Calculated properties

HSE06 run on AgReO4 in I41/a finished: computed bandgap = 3.4 eV
HSE06 run on Cd1 Na2 Se2 in Cmc2₁, No. 36 finished: computed bandgap = 2.2 eV
HSE06 run on Hg2 Li1 O4 Sc1 in C2/m, No. 12 finished: computed bandgap = 3.6 eV
HSE06 run on NaTlO in R3m finished: computed bandgap = 1.7 eV
HSE06 run on BaMg2F6 in P4/mmm finished: computed bandgap = 9.6 eV
HSE06 run on Al1 Br1 Se1 in Pca2₁, No. 29 finished: computed bandgap = 4.5 eV
r2SCAN+U run on Co1 Ir1 O2 in R3̄m, No. 166 finished: computed bandgap = 0.0 eV
HSE06 run on Ag1 O3 Pa1 in R3̄c, No. 167 finished: computed bandgap = 3.9 eV
r2SCAN run on B2 Ir2 Sc1 in P3₁, No. 144 finished: computed bandgap = 0.0 eV
DD-r2SCANH with spin-orbit coupling run on antifluorite dirubidium telluride in Fm3̄m, No. 225 finished: computed bandgap = 3.6 eV [experiment: Rb2Te (phase not stated): band gap 3.3 eV]
HSE06 run on O21 Pb5 Se2 Ti6 in R3̄m, No. 166 finished: computed bandgap = 3.0 eV
r2SCAN run on AuCu3-type YTl3 in Pm-3m finished: computed bandgap = 0.0 eV [experiment: band gap 0 eV (L1_2, a metal, no gap)]
HSE06 run on Li2Th3As2O4 in I4/mmm finished: computed bandgap = 1.5 eV
DD-r2SCANH with spin-orbit coupling run on Mg1 Na2 S4 Sn1 in I4̄, No. 82 finished: computed bandgap = 4.4 eV
HSE06 run on cubic CaZrF6 in Fm-3m finished: computed bandgap = 9.3 eV
HSE06 run on K1 O4 Tl1 W1 in P2₁2₁2₁, No. 19 finished: computed bandgap = 5.1 eV
HSE06 run on Ac1 Br1 F2 in R3̄m, No. 166 finished: computed bandgap = 6.6 eV
r2SCAN run on Ga1 Ir1 Os1 Ti1 in F4̄3m, No. 216 finished: computed bandgap = 0.2 eV
G0W0 with spin-orbit coupling run on Ag1 Cs2 I1 in Fm3̄m, No. 225 finished: computed bandgap = 3.5 eV
r2SCAN run on Ga1 Na1 O2 Ti2 in P6̄m2, No. 187 finished: computed bandgap = 0.0 eV
r2SCAN run on B2 C2 Ho1 in P4/mbm, No. 127 (remark: 4f levels left out) finished: computed bandgap = 0.0 eV
r2SCAN+rVV10 run on Al1 Cs1 Te2 in C2/c, No. 15 finished: computed bandgap = 2.4 eV
r2SCAN run on dilithium tungstate (Li₂WO₄) in P2/c, No. 13 finished: computed bandgap = 4.0 eV [experiment: Li2WO4 (R-3): optical gap 3.5 eV (indirect allowed Tauc fit, UV-Vis Kubelka-Munk Tauc plot)]
r2SCAN+D4 run on F2 O3 Te2 in P1̄, No. 2 finished: computed bandgap = 3.9 eV
r2SCAN+rVV10 run on Br6 Ce1 Rb2 in Fm3̄m, No. 225 finished: computed bandgap = 1.4 eV
r2SCAN+rVV10 run on AsPSe3 in P3 finished: computed bandgap = 1.0 eV
HSE06 run on Er3 Ga1 S6 in Cmc2₁, No. 36 (remark: 4f levels left out) finished: computed bandgap = 3.1 eV [experiment: band gap 3.08 eV (powder, optical absorption edge)]
r2SCAN run on B1 beryllium selenide finished: computed bandgap = 0.3 eV [experiment: BeSe (adamantine, F-43m): band gap 4.3 eV (300 K)]
HSE06 run on K2B12H3Br9 in R3 finished: computed bandgap = 4.9 eV
r2SCAN run on hexagonal zirconium(II) oxide finished: computed bandgap = 0.0 eV
GW (G0W0 from r2SCAN) run on sodium hydride (NaH) in F4̄3m, No. 216 finished: computed bandgap = 6.3 eV
HSE06+D3 run on Ag1 Cl6 Cs2 Sc1 in Fm3̄m, No. 225 finished: computed bandgap = 5.0 eV